DFT results

Mo3B4 [Immm, #71] was studied in r2SCAN, where its average volume per atom equals 10 Å3/atom.
Within r2SCAN, CaSi4O9 [P-1, #2] is found to have an average volume per atom of 13 Å3/atom.
Bi7As9O23 [P1, #1] was studied in r2SCAN+rVV10, where its average volume per atom equals 15 Å3/atom.
LiBa4Ta3N8 [P21/c] was studied in r2SCAN, where its average volume per atom equals 18 Å3/atom.
Within r2SCAN, Cs2ZnZrSe4 [Fddd, #70] is found to have an average volume per atom of 52 Å3/atom.
Within PBE0, LiBa7Ca8(O2)16 [P1] is found to have an average volume per atom of 15 Å3/atom.
TaMo5Te8 [P3_1, #144] was studied in r2SCAN, where its average volume per atom equals 27 Å3/atom.
Within r2SCAN, KSr15Ir8Ta8O48 [R3, #146] is found to have an average volume per atom of 13 Å3/atom.
Within r2SCAN, LaBeGe [P6_3/mmc, #194] is found to have an average volume per atom of 21 Å3/atom.
Within HSE06, chalcopyrite copper gallium telluride [I-42d, #122] is found to have an average volume per atom of 28 Å3/atom.
Within r2SCAN, Tl2Hf4N3 [P-3m1] is found to have an average volume per atom of 16 Å3/atom.
Within r2SCAN, Y3Pt4Ge6 [P21/m] is found to have an average volume per atom of 19 Å3/atom.
Within r2SCAN, SrMg2Pt2 [I4/mmm, #139] is found to have an average volume per atom of 22 Å3/atom.
LiSiSe2 [P-1] was studied in r2SCAN, where its average volume per atom equals 23 Å3/atom.
AlTiSbO6 [Pnc2, #30] was studied in r2SCAN, where its average volume per atom equals 10 Å3/atom.
NiTa2O6 [P321] was studied in r2SCANh, where its average volume per atom equals 11 Å3/atom. Experimentally, NiTa2O6 (P42/mnm) has a volume of 11.33 Å³/atom (diffraction).
LaSmGaAlO6 [Pc] was studied in r2SCAN, where its average volume per atom equals 11 Å3/atom.
La2Au3Al [Pmm2, #25] was studied in r2SCAN, where its average volume per atom equals 24 Å3/atom.
Gd7Cu16TaO32 [P1] was studied in r2SCAN+U, where its average volume per atom equals 11 Å3/atom.
Pb2Sb3O9F [R-3, #148] was studied in HSE06+D3, where its average volume per atom equals 15 Å3/atom.
TiTaAl2 [P4/mmm, #123] was studied in r2SCAN, where its average volume per atom equals 16 Å3/atom.
Within r2SCAN, Sc8Hf2N9 [P-1, #2] is found to have an average volume per atom of 12 Å3/atom.
Within r2SCAN+rVV10, Sr2Ir3O8 [C2/m, #12] is found to have an average volume per atom of 14 Å3/atom.
AgAsO2F2 [Cmmm, #65] was studied in r2SCAN, where its average volume per atom equals 13 Å3/atom.
Within r2SCAN, Ag3Mg7Al2Te12 [I-42m, #121] is found to have an average volume per atom of 33 Å3/atom.
BeS (beryllium sulfide) [Pnma, #62] was studied in rev-vdW-DF2, where its average volume per atom equals 15 Å3/atom.
Within r2SCAN, Ir2Zn11 [I-43m, #217] is found to have an average volume per atom of 14 Å3/atom. In experiments on Ir2Zn11 (I-43m), the volume is 14.53 Å³/atom (diffraction).
Within HSE06+D3, CaMgTe2 [I-42d] is found to have an average volume per atom of 32 Å3/atom.
CuZn2O3 [Imm2, #44] was studied in r2SCAN, where its average volume per atom equals 11 Å3/atom.
Within r2SCAN+rVV10, In4SnBi2Te [P-42m, #111] is found to have an average volume per atom of 37 Å3/atom.
TiPd2Be [Fm-3m, #225] was studied in r2SCAN, where its average volume per atom equals 14 Å3/atom.
Cs2La6Ge5Se7 [P-62m, #189] was studied in r2SCAN, where its average volume per atom equals 33 Å3/atom.